DFT (r2SCAN) run on AuZn2Ag (P4/mmm) finished: volume = 15.6 Å³ per atom; vs experimental value: AuZn2Ag (Fm-3m): volume = 15.60 Å³/atom (diffraction)
DFT (LDA) run on cinnabar (HgS) (P3221) finished: volume = 21.3 Å³ per atom; vs experimental value: volume = 23.55 Å³/atom (diffraction)
PET-MAD-S 1.6 (machine-learned potential) run on Nb11W (Immm) finished: volume = 18.0 Å³ per atom
r2SCAN+SOC run on CaSn2S3 (P-3m1) finished: volume = 24.4 Å³ per atom
DFT (PBEsol) run on HfNbW2Si2 (Amm2) finished: volume = 15.8 Å³ per atom
DFT (r2SCAN) run on V5W2 (I4/mmm) finished: volume = 14.1 Å³ per atom
vdW-DF-cx run on Mg6PbO8 (Fm-3m) finished: volume = 11.1 Å³ per atom
HSEsol run on Ti2MnPt2CuMg2 (P-4m2) finished: volume = 14.3 Å³ per atom
hybrid DFT (HSE06) run on Cu2ZnSnS4 (I-4), +1.6% (110) biaxial strain finished: volume = 20.6 Å³ per atom; vs experimental value: unstrained Cu2ZnSnS4 (I-4): volume = 20.02 Å³/atom (293 K, diffraction)
hybrid DFT (HSE06) run on Zn3STe2 (C222), P2-type ordering finished: volume = 23.2 Å³ per atom
DFT (r2SCAN) run on ZnMn2CrO6 (R3), +0.75% (0001) biaxial strain finished: volume = 9.8 Å³ per atom
MACE-MPA-0 (machine-learned potential) run on ordered Cd0.5Zn0.5S (P3m1) finished: volume = 23.2 Å³ per atom